Simulation summary

compound, symmetry, measured, theory, remark, result
CsFeP, P4/nmm, -, PBE, -, net magnetic moment μ 0.1 μB per atom
ThGe2O6, P-31m, -, r2SCAN, -, E_f -2.6 eV/atom
Tm6O7Se2, P-3m1, -, r2SCAN, -, calculated density 9.42 g/cm^3; energy relative to the most stable decomposition products 37 meV per atom
chalcopyrite AGSe, -, volume = 24.42 Å³/atom (diffraction), HSE06, -, mean atomic volume 25 Å³/atom
Li2NiFe2O5, Cmcm, -, r2SCAN+U, -, maximum local moment m_max 3.94 μB; saturation magnetization 0.00 T; energy change from FM to the most stable non-FM ordering -151 meV per magnetic atom
MnF4 (manganese tetrafluoride), P-1, -, r2SCAN+U, the magnetic order is undecided, maximum local moment m_max 2.35 μB; saturation magnetization 0.00 T; energy change from FM to the most stable non-FM ordering -6 meV per magnetic atom
Hg4OF2, Cc, -, r2SCAN+rVV10, -, net magnetic moment μ 0.0 μB per atom
SbF3 (antimony trifluoride), R-3, "SbF3 (orthorhombic, Ama2): formation enthalpy = -915.5 kJ/mol (298 K)", r2SCAN+D4, -, E_f -2.5 eV/atom
Mg2FeTiO6, R3, -, PBE, -, maximum local moment m_max 1.57 μB; saturation magnetization 0.23 T; energy change from FM to the most stable non-FM ordering 0.0 meV per magnetic atom
InSiSe3, C2/m, -, r2SCAN+rVV10, -, net magnetic moment μ 0.0 μB per atom
MgSnP2, Cc, -, r2SCANh, -, calculated E_g 2.2 eV
AgHg2GaTe4, P-4m2, -, r2SCAN, -, mean atomic volume 34 Å³/atom